Calculated properties

formula & space group & case & functional & remark & result & measured \\
\hline
Hf3ZrO8 & I-42m & - & DFT (r2SCAN) & - & κ_lat along the a axis at 300 K from the phonon Boltzmann equation in r2SCAN 3.29 W m-1 K-1; lattice thermal conductivity along the b axis at 300 K (BTE, r2SCAN) 3.29 W m-1 K-1; c-axis lattice thermal conductivity at 300 K from the Boltzmann transport equation with r2SCAN 2.89 W m-1 K-1; phonon mean free path at 50% cumulative lattice thermal conductivity at 300 K (BTE, r2SCAN) 1.3 nm; average lattice thermal conductivity κL at 300 K without isotope scattering (Boltzmann transport equation, r2SCAN) 3.16 W m-1 K-1; four-phonon contribution to the total scattering rate of heat-carrying phonons at 300 K (BTE, r2SCAN) 16.2 % & - \\
Ta3GeC2 & P63/mmc & (10-12) surface & DFT (r2SCAN) & - & surface energy γ 1.84 J/m² & - \\
cubic RhSbS & P213 & - & hybrid DFT (HSE06) & - & theoretical direct band gap 1.82 eV; theoretical energy gap including spin-orbit interaction 1.44 eV & - \\
trigonal TbCuTe2 & P3m1 & - & r2SCANh, of the electrons alone, at long wavelengths & - & optical anisotropy Δn 0.058; index of refraction 3.114 & - \\
monoclinic ordered Ga0.75Al0.25N & Pm & - & an optimally tuned hybrid with spin-orbit coupling & - & theoretical energy gap 4.26 eV & Ga0.75Al0.25N (alloy): optical gap 4.2 eV (film, nanostructure, 10 K, approximate absorption edge, waveguide layer in GaN quantum dot heterostructure, photoluminescence excitation) \\
monoclinic RhAuBi4 & P21/c & - & r2SCAN+rVV10 & - & mass density 12.14 g/cm^3; energy relative to competing phases 24 meV per atom; atomisation energy per atom 3.40 eV per atom; density of states at the Fermi level 0.36 per eV per atom & - \\
tetragonal silica & I-42d & - & hybrid DFT (HSE06) & - & theoretical direct band gap 7.71 eV & SiO2 (P42/mnm): optical gap 8.75 eV (single crystal, 290 K, optical absorption threshold) \\
monoclinic CaTe3O8 & C2/c & - & AMSET (on r2SCAN's bands) & - & photodiode electron mobility μn 47.8 cm² V⁻¹ s⁻¹; photodiode hole mobility μh 11.1 cm² V⁻¹ s⁻¹ & - \\
cubic zirconium monoarsenide & Fm-3m & - & DFT (r2SCAN) & - & mass density 6.79 g/cm^3; energy relative to competing phases 65 meV per atom; density of states at the Fermi level 0.50 per eV per atom & - \\
tetragonal In4SbSe3 & I4/mmm & - & derived from Eliashberg theory (on r2SCAN's linear response, with PBEsol's spin-orbit correction) & - & depairing critical current density in the clean limit 25.5 MA/cm² & - \\
monoclinic Cu2ScSe3 (100) & C2/m & - & DFT (r2SCAN) & - & surface energy γ 0.34 J/m² & - \\
tetragonal Cu2BeSnS4 & I-42m & - & hybrid DFT (HSE06) & - & cell volume per atom 18.5 Å^3/atom & - \\
LaAu2Al3 & C2/m & (010) surface & DFT (r2SCAN) & - & surface energy γ 1.26 J/m² & - \\
trigonal Sr2In2S5 & P-3m1 & - & r2SCAN+rVV10 & - & κ_lat along the a axis at 300 K from the phonon Boltzmann equation in r2SCAN 7.15 W m-1 K-1; lattice thermal conductivity along the b axis at 300 K (BTE, r2SCAN) 7.15 W m-1 K-1; c-axis lattice thermal conductivity at 300 K from the Boltzmann transport equation with r2SCAN 1.69 W m-1 K-1; phonon mean free path at 50% cumulative lattice thermal conductivity at 300 K (BTE, r2SCAN) 28.2 nm; average lattice thermal conductivity κL at 300 K without isotope scattering (Boltzmann transport equation, r2SCAN) 5.35 W m-1 K-1; four-phonon contribution to the total scattering rate of heat-carrying phonons at 300 K (BTE, r2SCAN) 11.7 % & - \\
enargite-type copper thiophosphate & - & - & DFT (r2SCAN) & - & largest eigenvalue of κ_lat (r2SCAN, phonon BTE, T = 300 K) 5.86 W m-1 K-1 & - \\
ScPtBi & F-43m & - & DFT (r2SCAN) & - & mass density 10.92 g/cm^3; energy relative to competing phases -166 meV per atom; atomisation energy per atom 5.05 eV per atom; density of states at the Fermi level 0.01 per eV per atom & - \\
rhombohedral Sc4HfN4 & R-3m & - & G0W0 from r2SCAN & - & G0W0 electron lifetime at 2 eV 3.6 fs; G0W0 electron inelastic mean free path at 2 eV 1.4 nm; G0W0 electron inelastic mean free path at 5 eV 0.3 nm; inelastic lifetime τ of 2 eV holes in the G0W0 approximation 2.7 fs; inelastic mean free path (IMFP) of 2 eV holes from G₀W₀ 0.5 nm & - \\
hexagonal ScPtIn & P-62m & - & DFT (r2SCAN) & - & hyperbolic bandwidth 0.00 eV; chroma √(a*² + b*²) 9; perceptual lightness L* 80; CIE a* -2; CIELAB yellow-blue coordinate b* 9; minimum plasma energy over polarizations 3.05 eV & - \\
tetragonal Ba2HfO4 & I4/mmm & gap: HSE06, wavelength: 589, thickness: 500 & r2SCAN with independent particles and HSE06's gap, where absorption reaches 1 per μm & by direct transitions alone, 0.41 eV above the indirect gap & photon energy at which the absorption coefficient reaches 1 μm⁻¹ 5.26 eV & - \\
tetragonal Sc2Ni2Sn & P4/mbm & - & Meep, on r2SCAN & - & wire-grid extinction ratio (ER) at λ = 193 nm 14.5 dB; wire-grid transmission for the passed polarisation at 193 nm 28 % & - \\
Mg3ZnO4 & Pm-3m & - & r2SCAN+rVV10 & - & largest eigenvalue of κ_lat (r2SCAN, phonon BTE, T = 300 K) 25.02 W m-1 K-1 & - \\
Sc3ZrO & R3m & (01-18) surface & DFT (r2SCAN) & - & surface energy γ 1.53 J/m² & - \\
tetragonal Ca2Bi & I4/mmm & - & r2SCAN+rVV10 & - & total magnetic moment per atom 0.00 μB/atom & - \\
hexagonal TiAuAl & P63/mmc & - & DFT (r2SCAN) & - & E_f -0.56 eV per atom & - \\